{"compound": "CoIrPt2Si8", "space_group": "R3m", "method": "PET-OMat-S (machine-learned potential)", "remark": "without LO-TO splitting", "maximum zone-center phonon frequency (no LO-TO splitting) [cm^-1]": 383}
{"compound": "Ag2CO3", "space_group": "P21/m", "method": "PET-OMAD-S+D3(BJ) (machine-learned potential)", "remark": "without LO-TO splitting", "maximum zone-center phonon frequency (no LO-TO splitting) [cm^-1]": 1491}
{"compound": "CuAu-I ordered InGaAs2", "space_group": "P-4m2", "method": "LDA", "remark": "without LO-TO splitting", "maximum zone-center phonon frequency (no LO-TO splitting) [cm^-1]": 245}
{"compound": "Ge3N8Si3", "space_group": "C2", "method": "MACE-MPA-0 (machine-learned potential)", "remark": "without LO-TO splitting", "maximum zone-center phonon frequency (no LO-TO splitting) [cm^-1]": 890}
{"compound": "S2W", "system": "two-dimensional (2D) nanosheet, +1.5% biaxial strain in its plane", "method": "PBE", "remark": "without LO-TO splitting", "maximum zone-center phonon frequency (no LO-TO splitting) [cm^-1]": 422}
{"compound": "Co6TaTi", "space_group": "P4/mmm", "method": "EAM (force field)", "remark": "without LO-TO splitting", "maximum zone-center phonon frequency (no LO-TO splitting) [cm^-1]": 325}
{"compound": "GeSi", "space_group": "Pmma", "system": "-2.4% biaxial strain in the (100) plane", "method": "GFN1-xTB (tight binding)", "remark": "without LO-TO splitting", "maximum zone-center phonon frequency (no LO-TO splitting) [cm^-1]": 446, "experiment": "Si0.5Ge0.5 (diamond-type random alloy, Fd-3m): highest zone-centre phonon = 490 cm⁻¹ (film, 300 K, Raman scattering)"}
{"compound": "MoReS4", "system": "sheet, -1.6% biaxial strain in its plane", "method": "CHGNet 0.3.0 (machine-learned potential)", "remark": "without LO-TO splitting", "maximum zone-center phonon frequency (no LO-TO splitting) [cm^-1]": 407}